First-principles data

crystal & symmetry & case & functional & V/N [Å³/atom] & experimental value \\
\hline
monoclinic BiSe$_2$ (bismuth diselenide) & C2/m & spin polarisation off & rev-vdW-DF2 & 27.7 & - \\
W2NiB2 & Immm & - & r2SCAN & 10.2 & - \\
rhombohedral Tb$_4$O$_4$(O$_2$)Cl$_2$ & R$\bar{3}$m & - & HSE06 & 17.6 & - \\
monoclinic PtCO$_3$ & P2$_1$/m & - & HSE06+D3 & 12.1 & - \\
triclinic Li$_3$MgZnAl$_7$Sb$_4$Te$_8$ & P1 & - & r²SCAN+rVV10 & 29.6 & - \\
C-type yttria & - & spin polarisation off & r2SCAN & 14.9 & Y2O3 (Ia-3): volume 14.89 Å³/atom (diffraction) \\
Ge3SiTe4 & Pmn21 & - & r²SCAN+rVV10 & 26.3 & - \\
trigonal CuZnTi$_4$N$_3$ & P3m1 & - & OFR2 & 11.2 & - \\
BaNbF7 & Pa-3 & - & PBEsol & 13.4 & - \\
triclinic Ra$_3$TeO$_6$ & P$\bar{1}$ & - & HSE06 & 17.7 & - \\
monoclinic Au$_9$Ti$_{24}$N$_{16}$ & Cm & - & r2SCAN & 12.2 & - \\
trigonal Ru$_5$Rh$_7$ & P3m1 & - & r2SCAN & 13.6 & - \\